B2 MgSc (Pm-3m): calculated and measured properties

Lattice constant a: calculated: PBE 3.597 Å; PBEsol 3.563 Å; r2SCAN 3.598 Å | expt.: 3.597 Å (experiment quoted from Pearson's Handbook); 3.594 Å (CsCl type, in two-phase alloy with 31.7 at.% Sc)